| Formula | Symmetry | System | Functional | Remark | Calculated band gap [eV] | lab value |
|---|---|---|---|---|---|---|
| PbCdTeO6 | P321 | - | HSE06 hybrid DFT | - | 1.65 | - |
| Ti2Nb2N5 | Cmcm | - | DFT (PBEsol) | - | 0.00 | - |
| actinium iodide | P21/m | - | r2SCAN+rVV10 | - | 2.90 | - |
| Nb5Sb4 | I4/m | - | r2SCAN meta-GGA | - | 0.00 | band gap = 0 eV (a metal, no gap) |
| Na22Sb7S31 | P1 | - | HSE06 hybrid DFT | - | 1.43 | - |
| Cu3VSe2S2 | Cmm2 | - | r2SCANh | - | 1.68 | - |
| AlW(PO4)3 | R-3 | - | HSE06 hybrid DFT | - | 3.77 | - |
| niobium oxyphosphate | P212121 | - | HSE06 hybrid DFT | - | 4.07 | - |
| Ag8NbP7N16 | C2 | - | HSE06 hybrid DFT | - | 3.16 | - |
| Cu2Al2SeS3 | C2 | - | HSE06 hybrid DFT | - | 2.86 | - |
| V2B5 | Fmmm | no spin | r2SCAN meta-GGA | - | 0.00 | - |
| ordered Sn0.1Si0.9 | P-1 | - | r2SCAN+rVV10 | - | 0.70 | - |
| CuHgZnAlTe4 | I-4 | - | r2SCAN+rVV10 | - | 0.94 | - |
| Zr4N5 | C2/m | - | r2SCAN meta-GGA | - | 0.00 | - |
| Cu2ReCl6 | P21/c | - | HSE06 hybrid DFT | - | 2.20 | - |
| beryllium molybdate | Pm-3n | - | DD-r2SCANH with spin-orbit coupling | - | 8.26 | - |
| Ta3V10S25 | P-3m1 | - | HSE06 hybrid DFT | - | 0.00 | - |
| CuMg4V3O12 | I-42d | - | an optimally tuned hybrid with spin-orbit coupling | - | 3.84 | - |
| IrPS | P213 | - | HSE06 hybrid DFT | - | 2.68 | - |
| RbKO | Pnma | - | HSE06 hybrid DFT | - | 3.59 | - |
| CuAu-ordered Ga0.5Al0.5As | - | - | HSE06 hybrid DFT | - | 1.82 | - |
| Cr3Si2O8 | Cmce | - | HSE06 hybrid DFT | - | 1.82 | - |
| Zn2P2S6 | C2/m | - | HSE06 hybrid DFT | - | 3.18 | band gap = 3.5 eV |
| TiW4C5 | Amm2 | - | r2SCAN meta-GGA | - | 0.00 | - |
| Cs3Ta2As4O12Cl | P21/c | - | HSE06 hybrid DFT | - | 4.41 | - |
| Lu3Pd5 | Cmcm | - | r2SCAN+rVV10 | - | 0.00 | - |
| TlSrVO4 | P212121 | - | HSE06 hybrid DFT | - | 4.31 | - |
| Zr3W2N6 | R-3m | - | r2SCAN meta-GGA | - | 0.00 | - |
| K4CuCl5 | C2/m | - | HSE06 hybrid DFT | - | 4.79 | - |
| VCu7P4 | P-43m | - | HSE06 hybrid DFT | - | 0.00 | - |
| Pm4O5Se | P-3m1 | start: r²SCAN | GW (G0W0@r2SCAN) | 4f levels left out | 4.07 | - |
| dicesium disulfide | Immm | - | G0W0 with spin-orbit coupling | - | 3.93 | - |